First-principles data

## In2AsSb in P3m1, (11-20) surface, 6.8 Å film
HSE06 results
electron affinity χ: 4.05 eV

## orthorhombic C in Fmmm
optB88-vdW results
mean atomic volume: 8.9 Å³/atom
lab value: volume = 8.74 Å³/atom (diffraction)

## orthorhombic Ag3Pb3AuBi in Pmm2
r2SCAN results
mean atomic volume: 25.4 Å³/atom

## monoclinic Hf3ZrS4Se4 in Pm
PBE+D3(BJ) results
calculated E_gap: 0.35 eV